DFT results

crystal  space group  case  experiment  theory  remark  result
Ba$_2$Sb$_2$O$_7$  Imma, No. 74  -  -  GW (G0W0 from r2SCAN)  -  computed bandgap energy 3.19 eV
BaVNiAs2  I-4m2  -  -  DFT (PBEsol)  -  K$_0$ 73 GPa
Mg2Cd2STe3  Cm  -  -  HSE06 hybrid DFT  -  formation energy from the elements -0.86 eV atom⁻¹
Sc$_2$PdCu  P4/mmm, No. 123  -  -  optB88-vdW  -  lowest optical phonon frequency at Γ (imaginary shown as negative) 101.2 cm^-1
NaHgSbO$_4$  I$\bar{4}$, No. 82  -  -  GAM  doubtful  hole effective mass (harmonic mean over directions) 5.087 m_0
Rh$_3$Al$_5$  P$\bar{6}$m2, No. 187  -  -  DFT-LDA  doubtful  density of electronic states g(E) within roughly 0.2 eV on either side of the Fermi level 0.528 states/eV per atom
YAlO3  P21/m  -  YAlO3 (P63/mmc): volume 12.34 Å³/atom (diffraction)  MACE-MPA-0 (machine-learned potential)  -  average volume per atom 13.8 Å³/atom
HfZr$_2$C$_3$  P3m1, No. 156  -1.6% biaxial strain in the (0001) plane  -  HSE06 hybrid DFT  without LO-TO splitting  maximum zone-center phonon frequency (no LO-TO splitting) 702 cm^-1
Au2AgSn  P4/mmm  -  -  MACE-MPA-0 (machine-learned potential)  -  Hill-averaged shear modulus G$_H$ 12.56 GPa; aggregate Young's modulus Y (VRH) 35.86 GPa; second-order elastic constant C$_{11}$ 85.14 GPa; second-order elastic constant C$_{12}$ 78.57 GPa; second-order elastic constant C$_{13}$ 77.43 GPa; second-order elastic constant C$_{33}$ 128.5 GPa
Ga$_4$As$_3$Sb  Amm2, No. 38  -  -  rSCAN  doubtful: it includes the strain energy of another functional's geometry  formation energy from the elements -0.36 eV atom⁻¹
Fe2Ni3Pd  P4/mmm  -  -  DFT (PBEsol)  -  average volume per atom 11.4 Å³/atom
K$_2$AcLaSe$_4$  P2/m, No. 10  -  -  HSE06 hybrid DFT  -  average volume per atom 33.6 Å³/atom
Ga$_4$Se$_5$S  Cm, No. 8  -  -  HSE06 hybrid DFT  -  average volume per atom 27.7 Å³/atom
TaNi$_5$  P$\bar{6}$2m, No. 189  -3% uniaxial strain along [0001]  -  HSE06 hybrid DFT  -  average volume per atom 11.3 Å³/atom
ZrSn2S3Se3  P3m1  -  -  rMS-RPBEl  -  computed min. direct gap 1.071 eV
Li2GaBS4  I-4  -  -  HSE12s+SOC  -  computed min. direct gap 4.034 eV
Be$_4$IrIn  F$\bar{4}$3m, No. 216  -  -  LDA (VWN)  doubtful: the gap is so narrow that the bands may be crossed or inverted  computed min. direct gap 0.702 eV
Si$_4$GeSn$_3$  Pmm2, No. 25  at 2 GPa  -  GFN1-xTB (tight binding)  -  average volume per atom 25.0 Å³/atom
Sr$_2$CuInO$_3$Te  P4/nmm, No. 129  -  -  GW (G0W0 from r2SCAN)  -  computed min. direct gap 1.091 eV
fluorite-type lanthanum dihydride  Fm$\bar{3}$m, No. 225  -  formation enthalpy -48.3 kcal/mol (298 K)  HSE06 hybrid DFT  doubtful: it includes the strain energy of another functional's geometry  formation energy from the elements -0.74 eV atom⁻¹
VMoF6  R-3  +0.75% uniaxial strain along [11-20]  -  HSE06 hybrid DFT  -  unit cell dimension a 5.330 Å; c lattice constant 13.74 Å; mass per unit volume 3.831 g/cm^3; ⟨d$_{NN}$⟩ 1.954 Å; shortest F–neighbor distance in the first coordination shell 1.940 Å; maximum distance from F to its first-shell neighbors 2.047 Å
HfPdAgAl  F$\bar{4}$3m, No. 216  at 20 GPa  -  HSE06 hybrid DFT  -  density of electronic states g(E) within roughly 0.2 eV on either side of the Fermi level 0.260 states/eV per atom; mean Fermi speed 6.615 10⁵ m/s
Au2Ni3  I4/mmm  at 3 GPa  -  PBEsol+SOC  -  total magnetic moment per atom 0.23 μB per atom
MgNi$_2$Ga  P4/mmm, No. 123  on the lattice of MgPd2Ga  -  r2SCAN meta-GGA  -  density of electronic states g(E) within roughly 0.2 eV on either side of the Fermi level 0.478 states/eV per atom; mean Fermi speed 5.230 10⁵ m/s; spin polarization near the Fermi level -10.37 %; maximum atom-resolved spin moment 0.277 μB